DFT results

1. ScZr in P-6m2: DFT (PBEsol) atomic volume 22.8 A^3/atom
2. RbTlSe3 in P21/c: r²SCANh atomic volume 36.6 A^3/atom
3. In3Mg2Sc in Cmmm: DFT (r2SCAN) atomic volume 22.1 A^3/atom
4. ε-Bi2O3 in Pccn: DFT (r2SCAN) atomic volume 18.2 A^3/atom [expt.: volume = 17.62 Å³/atom (293 K, diffraction)]
5. chalcopyrite CuGaSe2 in I-42d: DFT (r2SCAN) atomic volume 21.8 A^3/atom [expt.: volume = 21.76 Å³/atom (293 K, diffraction)]
6. Ca2Mg(BO3)2 in C2/m: hybrid DFT (HSE06) atomic volume 10.4 A^3/atom
7. CoThCl in R-3m: r²SCAN+rVV10 atomic volume 23.2 A^3/atom
8. P4Pd4Sr3 in Immm: DFT (r2SCAN) atomic volume 19.9 A^3/atom
9. As2S4Sr in P1: DFT (r2SCAN) atomic volume 26.4 A^3/atom
10. Cu2O5S in C2/m: DFT (r2SCAN) atomic volume 11.9 A^3/atom [expt.: volume = 11.94 Å³/atom (diffraction)]
11. AlBiO6Te in P312: DFT (PBEsol) atomic volume 12.5 A^3/atom
12. Au8CaPd4 in I4/mmm: DFT (r2SCAN) atomic volume 18.2 A^3/atom
13. Ni2Pt3 in P-1: DFT (r2SCAN) atomic volume 13.7 A^3/atom
14. AlCu4Dy in P-6m2: DFT (r2SCAN) atomic volume 15.1 A^3/atom
15. Ta8Pd40Au16N in P4mm, no spin: DFT (r2SCAN) atomic volume 15.7 A^3/atom
16. KO2Sn in P-1: DFT (r2SCAN) atomic volume 17.6 A^3/atom
17. Ag5Hg2Mg in Pbam: BEEF-vdW atomic volume 19.9 A^3/atom
18. paraelectric ISSb: r²SCAN+rVV10 atomic volume 30.1 A^3/atom [expt.: volume = 29.73 Å³/atom (diffraction)]
19. Ag15Ga16NaS24Te8 in P1: r²SCANh atomic volume 23.6 A^3/atom
20. Pb7MgZr8O24 in P1: B3LYP atomic volume 15.0 A^3/atom
21. TlLaTiO4 in P4/nmm: r²SCAN+rVV10 atomic volume 14.9 A^3/atom
22. Au5Sn7 in C2/m: r²SCAN+rVV10 atomic volume 23.8 A^3/atom
23. Cl40MgTl24Zn7 in I-4m2: HSEsol atomic volume 27.4 A^3/atom
24. FeIn3 in P42/mnm: DFT-LDA atomic volume 19.7 A^3/atom
25. BaC2N2S2 in C2/c: HSEsol atomic volume 21.2 A^3/atom [expt.: volume = 21.29 Å³/atom (diffraction)]
26. Al6Ni5 in P-3m1: DFT (r2SCAN) atomic volume 12.6 A^3/atom
27. Ag8Ga7MnO16 in C2/m: DFT (r2SCAN) atomic volume 12.0 A^3/atom
28. Ni2O3 in R-3c: r²SCAN+U atomic volume 9.1 A^3/atom
29. Mn5Rh in Cmmm: DFT (r2SCAN) atomic volume 14.2 A^3/atom
30. Ir3Li in Imm2: DFT (r2SCAN) atomic volume 13.6 A^3/atom [expt.: volume = 13.57 Å³/atom (diffraction)]
31. CrO6Sc3 in R-3: DFT (r2SCAN) atomic volume 11.3 A^3/atom
32. FeLi3N2 in Ibam: DFT (r2SCAN) atomic volume 9.2 A^3/atom